DFT results

HSEsol gives Li2ScInO4 (space group I-4m2) a calculated E_gap of 4.44 eV.

TPSS gives TiSn2C3 (space group P3m1) a density of states N(E) averaged over approximately EF ± 0.2 eV of 0.504 states/eV per atom.

LDA gives LaGa2 (space group P6/mmm) an E_form of -0.71 eV/atom. Measurements on LaGa2 (P6/mmm) find a formation enthalpy of -207.6 kJ/mol, or -0.7172 eV/atom (298 K, direct synthesis calorimetry).

r²SCAN predicts that ordered AlSe0.75S0.25 (space group P3m1) (remark: doubtful: it includes the strain energy of another functional's geometry) has an E_form of -0.87 eV/atom.

MACE-MPA-0 (machine-learned potential) gives Ba3SnNb2O9 (space group P4/mmm) a volume of 14.6 Å³/atom.

LDA gives cadmium germanium phosphide (CdGeP2) (space group R3m) (+3% equibiaxial strain in (0001)) a volume of 23.1 Å³/atom. In experiments on unstrained CdGeP2 (I-42d), the volume is 22.15 Å³/atom (diffraction).

r²SCAN gives InGaNSb (space group Pmc21) (-2% uniaxial strain parallel to [001]) a volume of 21.1 Å³/atom.

WC predicts that CoFe (space group Pm-3m) (+1% uniaxial strain along [111]) has a density of states N(E) averaged over approximately EF ± 0.2 eV of 0.747 states/eV per atom, a spin polarisation in the vicinity of the Fermi level of -62.83 % and a maximum atom-resolved spin moment of 2.720 μB. Experimentally, unstrained CoFe (CuZn type, Pm-3m) has an ordered moment of 3 μB (for Fe, ordered state).